Q: What does PBE+U give for the silver copper chromium oxide AgCu2CrO4 (C2/c)?
A: The largest atomic spin magnetic moment is 1.970 Bohr magnetons.

Task: estimate the r²SCAN result for PSN (Pb2ScNbO6) (P4/mmm).
Answer: average volume per atom 13.5 Å3/atom

Task: estimate the GFN1-xTB (tight binding) result for ordered W0.25Mo0.75S2 (P-6m2) (remark: doubtful: it relaxed to a cell whose proportions differ from the given one's by over 8%).
Answer: m_e* 0.90 mₑ

Q: What does PW91 give for intermetallic Ti2NbMoAl12 (Pmmm) (-1.5% biaxial strain parallel to (100), zero out-of-plane strain)?
A: The D(E) averaged from about 0.4 eV below to about 0.4 eV above E_F is 0.293 states/eV per atom.

As measured, unstrained ZnS (F-43m) has a highest zone-centre phonon of 277 cm⁻¹ (Raman scattering at room temperature).
Q: What does GGA-PBEsol give for zinc-blende ZnS (F-43m) (+2% uniaxial strain along [111]) (remark: without LO-TO splitting)?
A: The maximum zone-center phonon frequency (no LO-TO splitting) is 277 cm⁻¹.

Q: What does PET-OMat-S (machine-learned potential) give for intermetallic Ag3NiAl4 (R3)?
A: The average volume per atom is 15.7 Å3/atom.

Task: estimate the PET-OMat-S (machine-learned potential) result for intermetallic Fe2PtCo (I4/mmm).
Answer: K_0 150 GPa

Task: estimate the MACE-MPA-0 (machine-learned potential) result for silicon dioxide (SiO2) (C2221) (biaxially strained by -3% in the (100) plane).
Answer: E_strain 8.640 meV/atom and ⟨σ_∥⟩ (tension positive) -2.978 GPa

Q: What does PET-MAD-S 1.6 (machine-learned potential) give for the barium cadmium bismuth fluoride BaCdBiF (P4/nmm)?
A: The minimum optical phonon frequency ω_min at the Γ point (imaginary modes negative) is 39.93 cm⁻¹.

Q: What does PET-OMat-S+D3(BJ) (machine-learned potential) give for PbZnTe2 (P-6m2) (at 1 GPa)?
A: The average volume per atom is 34.1 Å3/atom.

When unstrained Ba2ZrTiO6 (alloy, Pm-3m) is measured, the band gap is 3.3 eV (diffuse reflectance).
Q: What does r²SCAN give for the barium zirconium titanium oxide Ba2ZrTiO6 (P4/mmm) (biaxially strained by -2.25% in the (001) plane)?
A: The computed E_g is 2.78 eV.

Task: estimate the LDA+SOC result for 2H-tungsten telluride.
Answer: K_0 45 GPa

Q: What does GGA-PBEsol give for CoAsO3 (R3c) (+2% biaxial strain in the (0001) plane)?
A: The average volume per atom is 10.6 Å3/atom.

Task: estimate the r²SCAN result for the strontium iron osmium oxide Sr2FeOsO6 (I4/mmm).
Answer: largest atomic spin magnetic moment 4.060 Bohr magnetons

Q: What does GGA-PBE give for the lead titanium ruthenium oxide Pb2TiRuO6 (Pmm2) (biaxially strained by +0.8% in the (001) plane)?
A: The maximum first-shell bond length around lead is 3.098 angstrom and the (001) out-of-plane strain is -0.878 %.

Task: estimate the TPSS result for Li2TaNbO6 (R-3) (remark: doubtful: it includes the strain energy of another functional's geometry).
Answer: ΔE_f -2.65 eV atom⁻¹

Q: What does rSCAN give for Bi4SSeTe4 (C2/m) (P = 2 GPa)?
A: The computed E_g is 0.18 eV.

Task: estimate the GGA-PBE result for ScAlN2 (P4/mmm) (at 9 GPa).
Answer: lattice parameter a 3.024 angstrom, c-axis lattice parameter 4.294 angstrom, calculated density 4.228 g/cm^3, mean nearest-neighbor separation 2.138 angstrom, min. Sc–1NN distance 2.138 angstrom and maximum first-shell bond length around scandium 2.147 angstrom

Task: estimate the GGA-PBE result for V2CO (R-3m) (remark: doubtful: it includes the strain energy of another functional's geometry).
Answer: ΔE_f -1.17 eV atom⁻¹

In experiments on Li2AgBi (F-43m), the volume is 19.10 Å³/atom (diffraction).
Q: What does AM05 give for Li2AgBi (F-43m)?
A: The average volume per atom is 19.5 Å3/atom.

Q: What does GGA-PBE give for intermetallic PdNiAg2 (Pmmm) (opposite spins on successive (001) layers)?
A: The computed E_g is 0.00 eV.

Task: estimate the PBE+U result for the cobalt osmium oxide Co2Os2O7 (Fd-3m).
Answer: largest atomic spin magnetic moment 2.700 Bohr magnetons

Q: What does r²SCAN give for Tl2SnCl6 (Fm-3m) (-3.6% biaxial strain in the (001) plane, other dimensions held)?
A: The computed min. direct gap is 2.739 eV.

Q: What does GGA-PBEsol give for the lithium bismuth zirconium oxide LiBiZr2O6 (R3)?
A: The ΔE_f is -2.70 eV atom⁻¹.

Q: What does r²SCAN give for Na3As (P63/mmc) (on the lattice of Na3Sb)?
A: The computed min. direct gap is 0.283 eV.

Task: estimate the GFN1-xTB (tight binding) result for the gallium aluminum arsenide GaAl2As3 (P3m1) (biaxially strained by -2.4% in the (0001) plane).
Answer: E_strain 11.01 meV/atom and ⟨σ_∥⟩ (tension positive) -3.398 GPa

Task: estimate the GGA-PBEsol result for SmGd (P63/mmc) (remark: doubtful).
Answer: average Fermi velocity 0.633 10⁵ m/s

Task: estimate the PET-MAD-S 1.6 (machine-learned potential) result for the tantalum niobium carbide TaNb2C3 (Immm).
Answer: ΔE_f -0.71 eV atom⁻¹

Q: What does GGA-PBEsol give for tantalum digermanide (TaGe2) (I4/mmm) (with the lattice vectors of MoGe2)?
A: The D(E) averaged from about 0.2 eV below to about 0.2 eV above E_F is 0.255 states/eV per atom and the average Fermi velocity is 8.194 10⁵ m/s.

Task: estimate the r2SCAN+rVV10 result for intermetallic TaRuAgAl (F-43m).
Answer: D(E) averaged from about 0.2 eV below to about 0.2 eV above E_F 0.900 states/eV per atom and average Fermi velocity 2.717 10⁵ m/s

Task: estimate the GGA-PBE result for Sr2ZrPbO6 (P4/mmm) (on the lattice of Ba2ZrPbO6) (remark: without LO-TO splitting).
Answer: maximum zone-center phonon frequency (no LO-TO splitting) 700 cm⁻¹

Task: estimate the GGA-PBEsol result for PtAuPd2Zn4 (Pmmm).
Answer: calculated density 12.68 g/cm^3, mean nearest-neighbor separation 2.651 angstrom, lattice parameter a 3.545 angstrom, b-axis lattice constant 5.650 angstrom, c-axis lattice parameter 5.666 angstrom and average nearest-neighbor distance at the 12-coordinate Pd site 2.710 angstrom